DFT results

Crystal, Symmetry, Case, measured, Functional, Remark, Result
(11-20) SrCu2Ga surface, R-3m, 4.2 Å film, -, PBE+D4, doubtful: it includes the strain energy of another functional's geometry, γ_surf 1.1 J/m²
monoclinic ZrO2, P21/c, "(010) surface, 10.5 Å film", "bulk ZrO2 (monoclinic, P21/c): smallest direct gap 5.3 eV (electron energy loss spectroscopy)", HSE06@PBE, -, theoretical E_g^dir 3.515 eV
Ta3Nb3CN2, P3, -, -, PET-MAD-S 1.6 (machine-learned potential), -, Voigt–Reuss–Hill shear modulus 101.9 GPa; E_VRH 266.0 GPa; max. Γ phonon freq. (computed cell) 613.8 1/cm; excess enthalpy over a mechanical mixture of P31m TaNbN and P31m TaNbC -15.55 meV per atom; polycrystalline Poisson's ratio ν (Hill average) 0.305; v_L (polycrystal) 5.566 km s⁻¹
AgCu, P3m1, "(11-20) surface, 6.9 Å film", -, PBEsol, -, γ_surf 1.2 J/m²
Sb4S3Te3, Cm, -, -, LDA, -, electronic DOS in a window of about ±0.4 eV centered on the Fermi energy 0.304 states/eV per atom
SnPtSSe3, Pm, "sheet, 1 layer", -, r2SCAN+rVV10, -, effective mass of electrons 0.48 m₀
HfZrSe2Te2, P2/m, "nanosheet, 1 layer", -, LDA, -, electronic DOS in a window of about ±0.2 eV centered on the Fermi energy 0.200 states/eV per atom
LaCu2InO4, C2/m, "O-site N (N_{O}) (2-fold site), under +2% of biaxial strain in the (001) plane (on the ordered crystal's own axes), 25% N", -, HSEsol, -, theoretical energy separation between the highest filled and lowest empty states 1.326 eV; total magnetization of the cell 1 Bohr magnetons; largest local spin magnetic moment μ_spin 0.414 Bohr magnetons
sulvanite Cu3NbSe4, P-43m, -, a = 5.655 Å (powder XRD), PBE, -, density 5.314 g cm⁻³; average nearest-neighbour interatomic distance 2.465 Å; a 5.722 Å; avg. distance from Se to its 4 NNs 2.469 Å
CsKAgInCl6, F-43m, -, -, WC, doubtful, hole eff. mass (directional harmonic avg.) 0.602 m₀
Pd2Ni3, C2/m, -, -, SevenNet-l3i5 (machine-learned potential), -, bulk modulus B 184 GPa
(110) zinc-blende SiGe surface, -, "7.9 Å film, hydrogen-capped", -, r²SCAN, -, excess energy per unit surface area vs. the bulk and free H2 molecules 0.230 J/m²
barium orthotitanate (Ba2TiO4), I4/mmm, "neutral Ti vacancy defect (Vac_{Ti}), 35-atom cell", -, PBEsol, -, mean radial displacement of the defect's first coordination shell (positive outward) 0.245 Å; displacement d_max of the most displaced host atom 0.425 Å
β-quartz beryllium fluoride, -, -, volume 12.43 Å³/atom (diffraction), r²SCAN, -, average volume per atom 12 A^3/atom
(110) TiCo2Al surface, P4/mmm, 8.3 Å film, -, PBE, -, WF 4.5 eV
(010) ZrTiSiGe surface, P21/m, 7.4 Å film, -, PET-MAD-S 1.6 (machine-learned potential), -, γ_surf 1.8 J/m²